crystal & symmetry & system & functional & remark & result & experiment \\
\hline
Mn3Ni & I4/mmm & (100) surface, 8.7 Å film & DFT-LDA & doubtful & workfunction 4.87 eV & - \\
Zr6TiC7 & C2/m & - & r2SCAN meta-GGA & - & a 5.716 Å; length of lattice vector b 3.300 Å; c-axis lattice parameter 18.90 Å & - \\
Ti4CO3 & Pm-3m & - & WC & - & average DOS within approximately ±0.4 eV of the Fermi level 0.579 states/eV per atom; ω$_{max}$(Γ) of the simulation cell 612.7 cm-1 & - \\
cubic CoAsTe & P2$_1$3 & - & MACE-MPA-0 (machine-learned potential) & - & volume per atom 18.5 Å³/atom & - \\
LaMn2GeSi & I4mm & Re substituting for Mn, 1 in 10 & r2SCAN meta-GGA & - & a 4.205 Å; c-axis lattice parameter 10.91 Å; mean dopant–neighbour distance over the 4 closest atoms 2.491 Å; lattice volume change on a per-atom basis 6.992 % & - \\
tetragonal ScAg$_5$ & P4/mmm & Cd-on-Ag substitution (next to 10 Ag), 1 out of 20 & r2SCAN meta-GGA & - & average DOS within approximately ±0.4 eV of the Fermi level 0.410 states/eV per atom & - \\
orthorhombic NbRhAs$_2$ & Pnma & Ni-on-Rh substitution, 1 out of 8 & r2SCAN+rVV10 & - & substitution energy 0.36 eV & - \\
monoclinic HfSTe & P2$_1$/m & N-on-S substitution, 1 out of 8 & HSE06+D3(BJ) & doubtful: it includes the strain energy of another functional's geometry & substitution energy 0.89 eV & - \\
orthorhombic Mo$_4$NiCuAl$_{10}$ & Pmmm & Zn-on-Al substitution (next to 6 Al, 2 Cu and 4 Mo), 1 out of 20 & r2SCAN+rVV10 & - & average DOS within approximately ±0.4 eV of the Fermi level 0.332 states/eV per atom; spin polarization near the Fermi level -41.07 %; net magnetic moment of the simulation cell (spin only) 1.977 μB; largest local spin magnetic moment μ$_{spin}$ 0.682 μB & - \\
hexagonal CaAuAl & P$\bar{6}$2m & (10$\bar{1}$0) slab, film 12.3 angstroms in thickness & r2SCAN meta-GGA & - & workfunction 2.77 eV & - \\
tetragonal Nb$_{14}$ZnSn & P4/mmm & neutral Nb vacancy (site 5 of 5), simulation box of 32 atoms & optPBE-vdW & - & average DOS within approximately ±0.4 eV of the Fermi level 1.066 states/eV per atom & - \\
wurtzite ZnSe & - & Si-on-Zn substitution, 1 out of 18 & r2SCAN meta-GGA & doubtful & calculated widest DOS gap near the Fermi level E$_F$ 0.954 eV & undoped ZnSe (P63mc): band gap 2.87 eV (single crystal, 15 K, optical transmission) \\
trigonal FeCoNi$_2$ & P$\bar{3}$m1 & - & r2SCAN meta-GGA & - & average DOS within approximately ±0.2 eV of the Fermi level 0.894 states/eV per atom; mean Fermi velocity ⟨v$_F$⟩ 3.339 10⁵ m/s; spin polarization near the Fermi level -69.52 %; largest local spin magnetic moment μ$_{spin}$ 2.890 μB & - \\
tetragonal Co$_2$PdAl$_3$ & P4/mmm & neutral Co vacancy, simulation box of 24 atoms & r2SCAN meta-GGA & - & average DOS within approximately ±0.4 eV of the Fermi level 0.415 states/eV per atom & - \\
orthorhombic ordered Hf$_{0.25}$Ti$_{0.75}$TaSi & Amm2 & - & BEEF-vdW & - & volume per atom 16.2 Å³/atom & - \\
monoclinic MgSc$_2$Br$_6$ & C2/m & free-standing 2D crystal, 1 monolayer & r2SCAN meta-GGA & - & workfunction 3.64 eV & - \\
orthorhombic Pb$_5$Sn$_3$S$_4$Se$_4$ & Pmm2 & Al-on-Sn substitution (site 3 of 3), 1 out of 6 & HSE06 hybrid DFT & - & calculated widest DOS gap near the Fermi level E$_F$ 0.437 eV; calculated energy gap between occupied and unoccupied states 0.000 eV & - \\
cubic TiNb & Pm$\bar{3}$m & (110) slab, film 18.2 angstroms in thickness & HSE06 hybrid DFT & - & calculated E$_{gap}$ 0.00 eV & - \\
hexagonal ScNi$_2$Sb & P6$_3$/mmc & - & PET-OMat-S (machine-learned potential) & - & B$_0$ 126 GPa & - \\
Co2HfSi2 & I4/mmm & Ga substituting for Si, 1 in 10 & DFT-LDA & - & average DOS within approximately ±0.4 eV of the Fermi level 0.584 states/eV per atom & - \\
monoclinic MgHgZn$_4$Te$_6$ & Cm & neutral native Hg interstitial, simulation box of 36 atoms & r2SCAN meta-GGA & - & calculated widest DOS gap near the Fermi level E$_F$ 1.051 eV; calculated energy gap between occupied and unoccupied states 1.051 eV & - \\
CuAlF6 & R-3 & neutral Cu vacancy, 32-atom cell & r2SCAN+D3(BJ) & - & net magnetic moment of the simulation cell (spin only) 9 μB; largest local spin magnetic moment μ$_{spin}$ 1.198 μB & - \\
orthorhombic Al$_6$P$_2$As$_3$Sb & Pmm2 & neutral antisite As on the Al sublattice (site 4 of 6), simulation box of 24 atoms & DFT (PBEsol) & - & calculated energy gap between occupied and unoccupied states 0.000 eV & - \\
rhombohedral CsK$_4$CuBi$_2$ & R$\bar{3}$m & - & PBEsol+D3(BJ) & - & calculated E$_{gap}$ 0.61 eV & - \\
hexagonal BaNi$_3$ & P6$_3$/mmc & - & DFT (PBEsol) & - & lowest optical phonon frequency at Γ (imaginary shown as negative) 31.43 cm-1 & - \\
monoclinic Pd$_2$Au$_2$Ag$_3$ & C2/m & (110) slab, film 7.3 angstroms in thickness & SCAN+rVV10 & - & average DOS within approximately ±0.2 eV of the Fermi level 0.339 states/eV per atom & - \\
monoclinic Fe$_4$Pt$_3$Pd$_2$ & C2/m & - & vdW-DF-cx & - & average DOS within approximately ±0.2 eV of the Fermi level 0.828 states/eV per atom; spin polarization near the Fermi level -59.28 %; largest local spin magnetic moment μ$_{spin}$ 2.970 μB & - \\
orthorhombic BaMgO$_2$ & Pnma & - & HSE06 hybrid DFT & - & calculated smallest valence-to-conduction band gap at the same k-point 4.854 eV & - \\
orthorhombic ordered PbS$_{0.875}$Se$_{0.125}$ & Cmmm & Sn-on-Pb substitution (site 4 of 4), doped with 12.5% tin & DD-RSH-CAM & - & calculated widest DOS gap near the Fermi level E$_F$ 0.351 eV; calculated energy gap between occupied and unoccupied states 0.351 eV & - \\
Ta3Mo3Al2C4 & P-3m1 & neutral Ta vacancy (3-fold site), 48-atom cell & HSEsol & doubtful: the cells may differ in a second way, such as a distortion that only some of them made, so their differences needn't come from the stated change & average DOS within approximately ±0.4 eV of the Fermi level 0.326 states/eV per atom & - \\
V4InC2As & P-6m2 & - & PET-OMat-S (machine-learned potential) & - & elastic stiffness c44 123.5 GPa; polycrystalline Poisson's ratio ν (Hill average) 0.229; v$_L$ (polycrystal) 6.669 km/s; isotropic aggregate V$_S$ 3.954 km/s; Θ$_D$ (elastic) 558.1 K & - \\
orthorhombic ordered Sr$_{1.5}$Ca$_{0.5}$Au$_3$Ag & F222 & - & DFT (PBEsol) & doubtful: the cell and its end members may not have kept one structure & energy of mixing ΔE$_{mix}$ (reference states: Sr$_2$Au$_3$Ag and Ca$_2$Au$_3$Ag, both in space group Fmmm) 5.043 meV atom⁻¹ & - \\